formula & symmetry & functional & result & observed \\
\hline
TlSbTe$_{2}$ & R$\bar{3}$m, rhombohedral & PET-OMAD-S (machine-learned potential) & G$_{H}$ 17.70 GPa; Hill-averaged Young's modulus 45.16 GPa; elastic stiffness constant C$_{11}$ 62.65 GPa; elastic stiffness constant C$_{12}$ 19.45 GPa; elastic stiffness constant C$_{13}$ 26.01 GPa; elastic stiffness constant C$_{33}$ 38.82 GPa & - \\
MoAl$_{5}$ & P6$_{3}$22, hexagonal & DFT-PBEsol & cell parameter a 4.879 angstrom; lattice constant c 8.827 angstrom; D$_{calc}$ 4.213 g/cm³; avg. NN distance r$_{NN}$ 2.738 angstrom & a = 4.912, c = 8.86 Å (diffraction); MoAl5 (phase not stated): density = 3.981 g/cm³ (X-ray) \\